Calculated properties

InAl5N6 (P3m1, #156), (0001) biaxial strain, ε = -0.8%
functional: HSE06@PBE
calculated energy gap: 2.70 eV

TiWCN (Cm, #8), fixed TiNbCN cell
functional: PBEsol
calculated energy gap: 0.00 eV

GeSiO4 (Cmmm, #65), [010] axis strained uniaxially by +3%
functional: GW (G0W0@PBEsol)
calculated energy gap: 4.79 eV

W2S3Te (P3m1), +0.5% uniaxial strain along [1-100]
functional: PBE0@PBE
calculated energy gap: 1.66 eV

Al3Pt (Pm-3m, #221)
functional: PBEsol
calculated energy gap: 0.00 eV

LaGaAlSb3 (P3m1, #156), fixed InGaAlSb3 cell
functional: PBE+D3(BJ)
calculated energy gap: 0.00 eV

Ga2AlAs3 (Imm2, #44), +4.5% (001) biaxial strain, out-of-plane dimension fixed
functional: HSE06@PBE
calculated energy gap: 0.72 eV

Cs2AgInCl6 double perovskite (Fm-3m)
functional: r2SCAN+D3(BJ)+SOC
calculated energy gap: 1.56 eV

TlNbS3 (Pnma)
functional: r2SCAN
calculated energy gap: 0.66 eV

Pb2TiSnO6 (P4/mmm)
functional: mBJ
calculated energy gap: 2.44 eV

CdZnSeTe (P3m1), +1% biaxial strain in the (0001) plane
functional: HSE06
calculated energy gap: 0.51 eV

KRbY2Cd2As4 (Cm, #8)
functional: HSE06@PBE
calculated energy gap: 1.38 eV

Sn3SeTe2 (P-3m1, #164)
functional: PBE
calculated energy gap: 0.00 eV

Nb3CP2 (R32, #155)
functional: PBE
calculated energy gap: 0.00 eV

NaCoO2 (C2/m), on the lattice of NaFeO2
functional: HSE06
calculated energy gap: 3.63 eV

Na2In2GeS6 (Cc, #9), [001] axis strained uniaxially by +0.8%
functional: HSE06@PBE
calculated energy gap: 3.36 eV
measured: unstrained Na2In2GeS6 (Cc): band gap = 3.17 eV (powder, 298 K, UV-vis diffuse reflectance)

rock-salt SrSe (Fm-3m), at 4 GPa
functional: optB88-vdW
calculated energy gap: 2.33 eV
measured: SrSe (NaCl type, Fm-3m) at ambient pressure: band gap = 3.81 eV (single crystal, 2 K, indirect, X conduction band to Γ valence band)

SnGeSi (Cm, #8), (001) biaxial strain, ε = +0.8%
functional: PBE
calculated energy gap: 0.00 eV

alpha-LiH2N, -4.5% (110) biaxial strain, out-of-plane dimension fixed
functional: HSE06@PBE
calculated energy gap: 5.19 eV

Zn2SeTe (C2/m, #12)
functional: LDA
calculated energy gap: 0.00 eV
measured: ZnSe0.5Te0.5 (alloy, F-43m): band gap = 2.12 eV

ZrTiSeS3O2, 2D sheet, both in-plane lattice constants changed by +1%
functional: LDA
calculated energy gap: 0.70 eV

Si5GeN8 (Pm, #6), (001) biaxial strain, ε = +1%
functional: PBE0@PBE
calculated energy gap: 6.01 eV

RbO4I (F-43m, #216), at 3 GPa
functional: PBE0
calculated energy gap: 4.35 eV

ZrI4 (P2/c, #13), [100] axis strained uniaxially by -1.2%
functional: rVV10
calculated energy gap: 1.65 eV